First-principles data

| crystal | space group | experiment | functional | volume per atom [Å³ per atom] |
|---|---|---|---|---|
| BaSr2Mg2As4 | C2/m | - | PET-OMat-S (machine-learned potential) | 28.3 |
| As2 In3 P1 | #6 | - | r2SCAN+D4 | 27.3 |
| Bi1 Cs1 O5 Sr2 | #71 | - | r²SCAN | 17.8 |
| La4Se3S5 | P1 | - | HSE | 24.1 |
| Co1 Mo2 Ta6 W3 | #71 | - | PET-OMat-S (machine-learned potential) | 16.6 |
| niobium disulphide | #63 | - | rVV10 | 19.7 |
| Bi1 Sc1 Se3 | #11 | - | r²SCAN | 28.3 |
| rock-salt yttrium mononitride | #225 | volume = 14.65 Å³/atom (diffraction) | r²SCAN | 14.7 |
| Co7 Ni1 Ti1 | #44 | - | EAM (force field) | 11.8 |
| Au10 Mo1 Re1 | #44 | - | PET-OMat-S (machine-learned potential) | 17.4 |
| Cs4AlGa3H8 | Cm | - | MACE-MPA-0 (machine-learned potential) | 23.6 |
| Al1 Ga1 Te3 | #9 | - | GGA-PBEsol | 30.7 |
| La6AgAuO12 | C2/m | - | SevenNet-0 (machine-learned potential) | 15.8 |
| Fe5Co2Ni5 | C2/m | - | GGA-PBEsol | 10.7 |
| TiPd7Cu4 | P-3m1 | - | r²SCAN | 13.9 |
| Al4 Au2 Sc3 | #12 | - | MACE-MPA-0 (machine-learned potential) | 18.4 |
| Ag3 Au2 In16 Ni3 | #23 | - | HSE | 20.8 |
| ilmenite-type zinc metagermanate | #148 | - | SevenNet-l3i5 (machine-learned potential) | 10.3 |
| Al1 Fe2 Pt3 | #65 | - | PET-OMat-S (machine-learned potential) | 14.1 |
| Hf1 In5 Lu2 | #65 | - | HSE12+SOC | 23.5 |
| Ag1 Sr2 Zn1 | #6 | - | HSE | 33.0 |
| SrCa3Au2Zn6 | Pm | - | GGA-PBEsol | 20.8 |
| Cd4 Mg3 Se9 Zn2 | #8 | - | r²SCAN | 26.5 |
| Al4 Co2 Ni1 | #160 | - | GGA-PBEsol | 12.6 |